Computed values

ZB InP, -1.5% biaxial strain in the (001) plane / RPBE (remark: without LO-TO splitting) / top optical phonon 282 cm⁻¹ [observed: unstrained InP (zinc blende, F-43m): highest zone-centre phonon = 302 cm⁻¹ (confocal micro-Raman)]
ZnTe [F-43m], +1.6% uniaxial strain along [001] / PBE (remark: without LO-TO splitting) / top optical phonon 168 cm⁻¹ [observed: unstrained ZnTe (zinc blende, F-43m): highest zone-centre phonon = 177 cm⁻¹ (single crystal, 300 K, off-resonance Raman)]
tetragonal BiBrO [P4/nmm], -0.75% uniaxial strain along [100] / rev-vdW-DF2 (remark: without LO-TO splitting) / top optical phonon 452 cm⁻¹
In2GaPSb2 [C2/m] / PET-MAD-S 1.6 (machine-learned potential) (remark: without LO-TO splitting) / top optical phonon 465 cm⁻¹
orthorhombic SiTi [Cmmm] / PBEsol (remark: without LO-TO splitting) / top optical phonon 364 cm⁻¹
zinc-blende CdS, +1.5% biaxial strain in the (111) plane / PBE (remark: without LO-TO splitting) / top optical phonon 211 cm⁻¹ [observed: CdS (F-43m): highest zone-centre phonon = 246 cm⁻¹ (film, 4.1 nm, 100 K, in situ resonant Raman)]
hcp Ge [P6₃/mmc] / PET-OMat-S (machine-learned potential) (remark: without LO-TO splitting) / top optical phonon 111 cm⁻¹ [observed: Ge (P63/mmc): highest zone-centre phonon = 299.4 cm⁻¹ (nanostructure, doped, polarised micro-Raman at room temperature)]
WS2, sheet, +1% biaxial strain in its plane / SevenNet-0 (machine-learned potential) (remark: without LO-TO splitting) / top optical phonon 400 cm⁻¹
orthorhombic Ba₃HfO₉Ti₂ [Amm2] / SevenNet-l3i5+D3(BJ) (machine-learned potential) (remark: without LO-TO splitting) / top optical phonon 694 cm⁻¹
tetragonal CaF₂ [P4₂/mnm], +3.6% biaxial strain in the (001) plane, other dimensions held / PBE (remark: without LO-TO splitting) / top optical phonon 368 cm⁻¹ [observed: unstrained CaF2 (fluorite, Fm-3m): highest zone-centre phonon = 323 cm⁻¹ (single crystal, 300 K, Raman spectroscopy)]
cubic DyY [Pm-3m] / PET-OMat-S (machine-learned potential) (remark: not the ground state; without LO-TO splitting) / top optical phonon 116 cm⁻¹
alpha-quartz-type BeF₂, +1.5% biaxial strain in the (0001) plane, other dimensions held / MACE-MPA-0+D3(BJ) (machine-learned potential) (remark: without LO-TO splitting) / top optical phonon 817 cm⁻¹
trigonal Hf₂S₃Se₃Ti [P3m1] / PET-OMAD-S+D3(BJ) (machine-learned potential) (remark: without LO-TO splitting) / top optical phonon 341 cm⁻¹
TiVSi2 [Pmmm] / LDA (remark: without LO-TO splitting) / top optical phonon 439 cm⁻¹
hexagonal MoSSe [P-6m2], +1% uniaxial strain along [0001] / GFN1-xTB (tight binding) (remark: doubtful: it relaxed to a cell whose proportions differ from the given one's by over 8%; without LO-TO splitting) / top optical phonon 390 cm⁻¹ [observed: MoSSe (Janus 2H-type monolayer, P3m1): highest zone-centre phonon = 444 cm⁻¹ (monolayer, 10 K, Raman)]
orthorhombic ordered HfSn₀.₅Ge₀.₅O₄ [Immm], -1.2% uniaxial strain along [100] / PBEsol (remark: without LO-TO splitting) / top optical phonon 787 cm⁻¹
tetragonal AlBN₂ [P-4m2], +3.6% shear strain between [100] and [001] / PBEsol (remark: without LO-TO splitting) / top optical phonon 942 cm⁻¹
cubic perovskite CaMoO3 [Pm-3m] / PBEsol (remark: without LO-TO splitting) / top optical phonon 679 cm⁻¹
NiAs-type ScTe, +2% biaxial strain in the (0001) plane / PBEsol (remark: without LO-TO splitting) / top optical phonon 222 cm⁻¹
NaCuF2 [P4/mmm] / SevenNet-l3i5 (machine-learned potential) (remark: without LO-TO splitting) / top optical phonon 283 cm⁻¹
hexagonal B₂NP [P-6m2] / optB88-vdW (remark: without LO-TO splitting) / top optical phonon 1331 cm⁻¹
rhombohedral ordered SnS₀.₅Se₀.₅ [R-3m] / PBEsol (remark: without LO-TO splitting) / top optical phonon 182 cm⁻¹
trigonal S₂Ti [P-3m1], -2.4% uniaxial strain along [1-100] / PBE+D3(BJ) (remark: without LO-TO splitting) / top optical phonon 389 cm⁻¹
Ge2ZrTiO6 [Pmm2] / SevenNet-l3i5 (machine-learned potential) (remark: without LO-TO splitting) / top optical phonon 861 cm⁻¹
SSeW, 2D form, +1.6% biaxial strain in its plane / PBE (remark: without LO-TO splitting) / top optical phonon 401 cm⁻¹
wurtzite AlSb [P6₃mc], +2.25% biaxial strain in the (0001) plane / LDA (remark: without LO-TO splitting) / top optical phonon 317 cm⁻¹ [observed: unstrained AlSb (F-43m): highest zone-centre phonon = 319 cm⁻¹ (infrared reststrahlen reflectivity)]
rhombohedral ordered KCl₀.₅Br₀.₅ [R-3m] / PBEsol (remark: without LO-TO splitting) / top optical phonon 150 cm⁻¹
tetragonal CuO₂Zn [P4/mmm] / MACE-MPA-0 (machine-learned potential) (remark: without LO-TO splitting) / top optical phonon 379 cm⁻¹
rhombohedral AgAl₃Ni [R3m] / MACE-MPA-0 (machine-learned potential) (remark: without LO-TO splitting) / top optical phonon 296 cm⁻¹
wurtzite ZnO [P63mc] / PET-OMat-S (machine-learned potential) (remark: without LO-TO splitting) / top optical phonon 512 cm⁻¹ [observed: highest zone-centre phonon = 551.7 cm⁻¹ (single crystal, 10 K, inelastic neutron scattering)]
GaSe, 2D form / PET-MAD-S 1.6 (machine-learned potential) (remark: without LO-TO splitting) / top optical phonon 300 cm⁻¹
monoclinic N₈Si₃Zr₃ [Pm] / PET-OMat-S (machine-learned potential) (remark: without LO-TO splitting) / top optical phonon 925 cm⁻¹